Crystal  Space group  Case  Method  Remark  Result  experiment
Mg2OS  Pmmn, no. 59  P_S, 1 in every 8 substituted  DD-RSH-CAM  -  calculated widest gap in the density of states around EF 2.304 eV; calculated highest occupied to lowest unoccupied eigenvalue gap 2.236 eV; net spin magnetic moment per cell 1 Bohr magnetons; highest spin moment of any atom 0.307 Bohr magnetons  -
InGa2Al5P8  Pm  -  GW (G₀W₀@PBE)  -  calculated widest gap in the density of states around EF 2.193 eV; calculated highest occupied to lowest unoccupied eigenvalue gap 2.193 eV  -
AgCuGa2Se2Te2  C2  I substituting for Te, 1 in 10  HSE  -  calculated widest gap in the density of states around EF 1.019 eV; calculated highest occupied to lowest unoccupied eigenvalue gap 0.000 eV  -
Cd3Mg2S5  Imm2, no. 44  Cd_Mg^×, cell size N_atoms = 30  OFR2  -  calculated widest gap in the density of states around EF 1.708 eV; calculated highest occupied to lowest unoccupied eigenvalue gap 1.708 eV  -
C4HgMnN4Se4  P1, no. 1  -  HSE  doubtful: it relaxed to a cell whose proportions differ from the given one's by over 8%  calculated widest gap in the density of states around EF 3.403 eV; calculated highest occupied to lowest unoccupied eigenvalue gap 3.403 eV; highest spin moment of any atom 4.259 Bohr magnetons  -
MgPbSSe  P2/m, no. 10  Pb_S^×, cell size N_atoms = 32  HSE  doubtful: the moment doesn't fit the electron count, so bands are partly filled on this k-mesh  calculated widest gap in the density of states around EF 0.430 eV; calculated highest occupied to lowest unoccupied eigenvalue gap 0.000 eV; net spin magnetic moment per cell 1.75 Bohr magnetons; highest spin moment of any atom 0.410 Bohr magnetons  -
PdSe2  P21/c, no. 14  Pt_Pd, 1 in every 12 substituted  ωB97X  doubtful  calculated widest gap in the density of states around EF 5.113 eV; calculated highest occupied to lowest unoccupied eigenvalue gap 5.113 eV  undoped PdSe2 (Pbca): band gap 0.4 eV (thermal gap)
F6NaPtRb  P312, no. 149  V_F^×, cell size N_atoms = 27  GGA-PBEsol  doubtful  calculated widest gap in the density of states around EF 1.114 eV  -
Ga4PAs3  P-4m2  -  r²SCAN  -  calculated widest gap in the density of states around EF 1.263 eV; calculated highest occupied to lowest unoccupied eigenvalue gap 1.263 eV  Ga4PAs3 (alloy, F-43m): band gap 1.72 eV (film, photoluminescence)
GeS2  P42/nmc, no. 137  -  EV93  -  calculated widest gap in the density of states around EF 1.730 eV; calculated highest occupied to lowest unoccupied eigenvalue gap 1.730 eV  GeS2 (phase not stated): band gap 3.4 eV
Cd3Zn3S2Se4  P3m1  neutral S vacancy (next to 4 Cd), 48-atom cell  DD-RSH-CAM  -  calculated widest gap in the density of states around EF 2.266 eV; calculated highest occupied to lowest unoccupied eigenvalue gap 2.266 eV  -
C2CuN3  Cmcm, no. 63  -  r2SCAN0  -  calculated widest gap in the density of states around EF 4.365 eV; calculated highest occupied to lowest unoccupied eigenvalue gap 4.365 eV  -
MnTeMoO6  -  S substituting for O (3-fold site) in a sheet, 1 in 24  HSE03  not the ground state  calculated widest gap in the density of states around EF 1.939 eV; calculated highest occupied to lowest unoccupied eigenvalue gap 1.939 eV; net spin magnetic moment per cell 20 Bohr magnetons; highest spin moment of any atom 4.387 Bohr magnetons  -
Bi2MgO6  P42/mnm, no. 136  -  HSE  -  calculated widest gap in the density of states around EF 1.044 eV; calculated highest occupied to lowest unoccupied eigenvalue gap 1.044 eV  band gap 1.61 eV (trirutile)
RuSeTe  P213, no. 198  Se_Ru^×, cell size N_atoms = 24  DD-RSH-CAM  -  calculated widest gap in the density of states around EF 0.257 eV; calculated highest occupied to lowest unoccupied eigenvalue gap 0.072 eV  -
chalcopyrite P2SiZn  -  Ru_Zn, 6.25% Ru doping  r²SCAN  -  calculated widest gap in the density of states around EF 0.416 eV; calculated highest occupied to lowest unoccupied eigenvalue gap 0.373 eV  P2SiZn (chalcopyrite, I-42d): band gap 2.1 eV (earlier experiments on single crystals)